Computed values

With DFT (PBEsol), we obtain for Mo2 Si6 W1 in C222, No. 21 (uniaxial strain ∥ [010]: +0.8%) a strain energy of 0.968 meV per atom and a uniaxial stress (+ tensile, − compressive) of 3.011 GPa.
In experiments on Sn (Fd-3m), the density is 5.75 g/cm³ (grey, diamond, 298 K) and a = 6.49 Å (grey, 293 K). With DFT-LDA, we obtain for diamond-cubic tin a crystal density of 5.837 g cm⁻³, an average nearest-neighbor distance of 2.799 angstrom, a unit cell dimension a of 6.465 angstrom and an average nearest-neighbor distance at the 4-coordinate Sn site of 2.799 angstrom.
Calculations on antiperovskite ZnCNi₃ with DFT-LDA yield a lowest Γ-point phonon frequency excluding acoustic modes (imaginary reported as negative) of 147.8 cm^-1.
Calculations on Si6 Ta1 W1 Zr1 in P2, No. 3 (uniaxial strain ∥ [010]: -1.5%) with DFT (PBEsol) yield a distance from W to its farthest first-shell neighbor of 2.837 angstrom and a strain averaged over the two transverse directions of 0.286 %.
Calculations on cristobalite-type boron phosphate in I4̄, No. 82 with GLLB-SC yield an electron band mass of 0.61 mₑ.
As measured, La2O3 (Ia-3) has a volume of 18.62 Å³/atom (diffraction). Calculations on hexagonal La2O3 in P-3m1 with PET-OMat-S (machine-learned potential) yield an average volume per atom of 16.6 Å^3/atom.
When unstrained Ga1 Mn3 (I4/mmm) is measured, the ordered moment is 2 μB (powder, for Mn, neutron diffraction). With DFT (r2SCAN), we obtain for Ga1 Mn3 in Pm3̄n, No. 223 (under uniaxial strain of +1% in the [111] direction, other dimensions fixed) an electronic density of states near the Fermi level (within about 0.2 eV) of 0.408 states/eV per atom, a DOS spin polarization near EF of -10.62 % and a maximum spin magnetic moment on a single atom of 3.781 Bohr magnetons.
With r2SCAN+rVV10, we obtain for B2 MgAu in Pm3̄m, No. 221 (remark: without LO-TO splitting) a maximum zone-center phonon frequency (no LO-TO splitting) of 207 cm^-1.